Simulation summary

In experiments on La4O12Ti3 (R-3), the optical gap is 3.9 eV (at an unstated temperature, from a diffuse-reflectance Tauc plot, on a powder). Within DFT (PBE), La$_4$O$_{12}$Ti$_3$ [R$\bar{3}$] is found to have a calculated VBM–CBM gap of 3.02 eV.
Within r2SCAN meta-GGA, Br$_9$Cs$_2$In$_3$ [P$\bar{3}$m1] is found to have a formation energy of -1.29 eV atom⁻¹.
KBaBi [P-62m] was studied in HSE06 hybrid DFT, where its calculated VBM–CBM gap equals 0.78 eV.
AlCu$_3$Fe$_2$O$_6$ [C2/m] was studied in r2SCAN meta-GGA, where its volume equals 10.8 Å³ per atom.
O$_4$TiV [Cmmm] was studied in r2SCAN meta-GGA (remark: the magnetic order is undecided), where its largest local moment equals 0.82 μB, its saturation magnetic polarisation J$_s$ equals 0.19 T, its absolute DOS spin polarization at E$_F$ equals 100 % and its energy of the lowest non-ferromagnetic order relative to the ferromagnetic state equals 1 meV per magnetic atom.
barium hypomanganate (Ba$_3$Mn$_2$O$_8$) [R$\bar{3}$m] was studied in DFT (PBE), where its magnetization M equals 0.00 μ_B/atom.
Within AFQMC on the volume (against r2SCAN), calcite-type AlBO3 [R-3c] is found to have a volume correction ΔV/V from AFQMC of 0.4 %.
Within r2SCAN meta-GGA, AlAuY [P$\bar{6}$2m] is found to have a volume of 20.8 Å³ per atom.
GeK$_2$O$_{10}$V$_3$ [Pna2$_1$] was studied in r2SCAN+U, where its volume equals 14.2 Å³ per atom.
Within r2SCAN meta-GGA, CaCo$_2$LaO$_6$ [P2$_1$] (remark: the magnetic order is undecided) is found to have a magnetization M of 0.10 μ_B/atom.
Within DFT (PBE), CsO$_2$Sm [P6$_3$/mmc] (remark: 4f moments left out) is found to have a magnetization M of 0.00 μ_B/atom.
When Mn5O8 (monoclinic, C2/m) is measured, the density is 4.85 g/cm³ (293 K). Within r2SCAN+U, Mn$_5$O$_8$ [R$\bar{3}$m] is found to have a density ρ of 4.70 g cm⁻³.
Within DFT (PBE), Nb$_7$Sb [P4/mmm] is found to have a volume of 18.6 Å³ per atom.
Within DFT (PBE), AuCs$_3$Se$_2$ [R$\bar{3}$c] (no spin) is found to have a calculated VBM–CBM gap of 1.87 eV.
AuBr$_4$CsRb$_2$ [I4/mmm] was studied in r2SCAN+rVV10, where its magnetization M equals 0.00 μ_B/atom.
AlCrO3 [R32] was studied in r2SCAN+U, where its volume equals 9.1 Å³ per atom.
LiBePO4 [Pna21] was studied in r2SCAN meta-GGA, where its calculated E$_g$ (direct) equals 7.00 eV.
Within HSEsol, AgCl$_3$Rb [I4/mmm] is found to have a density ρ of 3.80 g cm⁻³ and a decomposition energy ΔE$_d$ (compound minus competing phases) of -22 meV atom⁻¹.
Lu$_2$Ni$_{12}$Si$_5$ [R$\bar{3}$m] was studied in r2SCAN meta-GGA, where its volume equals 12.2 Å³ per atom.
Within DFT (PBE), Hf4NiPt [P4/nbm] is found to have a formation energy of -0.55 eV atom⁻¹.
Be$_2$Ir$_3$Lu [P6/mmm] was studied in DFT (PBE), where its bulk modulus K equals 188 GPa.
Ag2ZrCl6 [P-31c] was studied in r2SCAN+rVV10, where its volume equals 24.5 Å³ per atom.
Within r2SCAN meta-GGA, lanthanum orthoantimonate (LaSbO$_4$) [C2/c] is found to have a density ρ of 6.43 g cm⁻³, a decomposition energy ΔE$_d$ (compound minus competing phases) of 43 meV atom⁻¹ and a crystal binding energy relative to isolated atoms of 5.51 eV atom⁻¹.
Measurements on WO3 (P21/c) find a formation enthalpy of -201.45 kcal/mol, or -2.1839 eV/atom (298 K, yellow form). tungstic oxide (WO$_3$) [R3c] was studied in r2SCAN+rVV10, where its formation energy equals -2.32 eV atom⁻¹.